DFT results

| Compound | Space group | Case | expt. | Theory | Mean atomic volume [Å³ per atom] |
|---|---|---|---|---|---|
| In2AlGaSe6 | P1 | - | - | r2SCAN | 27.5 |
| L12 VRh₃ | - | biaxially strained by -1.6% in the (001) plane | unstrained VRh3 (Pm-3m): volume = 13.55 Å³/atom (diffraction) | r2SCAN+rVV10 | 13.2 |
| B19 TiPd | No. 51 | - | TiPd (Pm-3m): volume = 16.08 Å³/atom (diffraction) | r2SCAN | 15.5 |
| ThPb | No. 123 | - | ThPb (I41/amd): volume = 29.15 Å³/atom (diffraction) | PET-OMat-S (machine-learned potential) | 30.3 |
| cinnabar cadmium(II) telluride | - | - | CdTe (F-43m): volume = 34.01 Å³/atom (diffraction) | SCAN+rVV10 | 30.6 |
| Mn₄Co₂GaSi | No. 115 | biaxially strained by +1.2% in the (001) plane | - | PET-OMat-S (machine-learned potential) | 11.6 |
| NbCo6Ti5 | Cmmm | - | - | PBEsol | 12.9 |
| ordered Ba₀.₂₅Ca₀.₇₅O | No. 221 | - | - | PBEsol+D3 | 15.6 |